crystal & symmetry & system & measured & theory & result \\
\hline
Ga$_4$P$_3$As & Cm, #8 & [010] axis strained uniaxially by +1.5% & - & GFN1-xTB (tight binding) & energy relative to the unstrained cell 1.455 meV/atom; uniaxial stress, positive in tension 1.368 GPa \\
SrSi2 & P6/mmm & - & SrSi2 (I41/amd): formation enthalpy -120.9 kJ/mol (298 K, Knudsen effusion mass spectrometry and weight loss) & DFT (r2SCAN) & energy of formation -0.35 eV/atom \\